First-principles data

Ru$_4$Co$_3$Au$_2$ in Fmm2 was studied in HSEsol (remark: not the ground state; doubtful: it relaxed to a cell whose proportions differ from the given one's by over 8%), where its cell volume per atom equals 13.8 A^3/atom.

Within LDA, RbYIn2I6 in R3 is found to have a cell volume per atom of 42.4 A^3/atom.

In experiments on KBS2 (R-3c), the volume is 24.41 Å³/atom (diffraction). KBS2 in R-3c was studied in HSE06, where its cell volume per atom equals 25.6 A^3/atom.

Within r²SCAN+SOC, HfTi$_2$Si$_2$ in P4/mbm is found to have a cell volume per atom of 16.0 A^3/atom.

Within r²SCAN+D3(BJ)-ATM, BaI$_2$O$_6$ in C2/c is found to have a cell volume per atom of 18.2 A^3/atom.

Within r²SCAN+SOC, Cs$_2$TcFCl$_5$ in I4mm is found to have a cell volume per atom of 29.6 A^3/atom.

GaAlAsSb in R3m was studied in r2SCAN, where its cell volume per atom equals 25.9 A^3/atom.

Within PET-MAD-S 1.6 (machine-learned potential), TiTa2Si4Ge2 in P1 is found to have a cell volume per atom of 14.7 A^3/atom.

Within PET-MAD-S 1.6 (machine-learned potential), Cu$_3$AgIn$_4$Te$_8$ in R3m is found to have a cell volume per atom of 31.0 A^3/atom.

Within MACE-MPA-0 (machine-learned potential), BaYSb in I4/mmm is found to have a cell volume per atom of 36.0 A^3/atom.

Within PET-MAD-S 1.6 (machine-learned potential), BaZn$_2$AlGa$_4$ in Immm is found to have a cell volume per atom of 20.1 A^3/atom.

SrYSe$_2$F in P4/nmm was studied in PET-MAD-S 1.6+D3(BJ) (machine-learned potential), where its cell volume per atom equals 23.9 A^3/atom.

Within HSE06, La$_6$Pt$_4$NiAuIn$_6$ in P-62m is found to have a cell volume per atom of 23.9 A^3/atom.

Ga$_2$SiSe in I-42d was studied in r2SCAN, where its cell volume per atom equals 23.1 A^3/atom.

As measured, BaFeO3 (R3m) has a volume of 13.08 Å³/atom (293 K, diffraction). cubic BaFeO$_3$ was studied in PET-OMat-S (machine-learned potential), where its cell volume per atom equals 13.1 A^3/atom.

Within r2SCAN, LiAg3Cl4 in I-42m is found to have a cell volume per atom of 24.9 A^3/atom.

Pt6Ni5Si in Cmmm was studied in r2SCAN, where its cell volume per atom equals 13.1 A^3/atom.

MgZrNi$_2$Bi$_2$ in I-42d was studied in PBEsol, where its cell volume per atom equals 19.7 A^3/atom.

Mg$_2$YPd$_4$Al in R-3m was studied in PET-OMAD-S (machine-learned potential), where its cell volume per atom equals 16.6 A^3/atom.

When SnO2 (P42/mnm) is measured, the volume is 11.91 Å³/atom (diffraction). Within HSE06, SnO$_2$ in I4$_1$/amd is found to have a cell volume per atom of 28.5 A^3/atom.

In$_2$GaPSb$_2$ in I-4m2 was studied in r2SCAN, where its cell volume per atom equals 29.8 A^3/atom.

AlPTe2Se2 in P1 was studied in HSE06, where its cell volume per atom equals 30.8 A^3/atom.

Al$_6$PSb$_5$ in Pmm2 was studied in r2SCAN, where its cell volume per atom equals 27.8 A^3/atom.

Experiment gives TiS2 (C2/m) a volume of 39.12 Å³/atom (diffraction). Within r²SCAN+D3(BJ), TiS$_2$ in P6$_3$mc is found to have a cell volume per atom of 19.4 A^3/atom.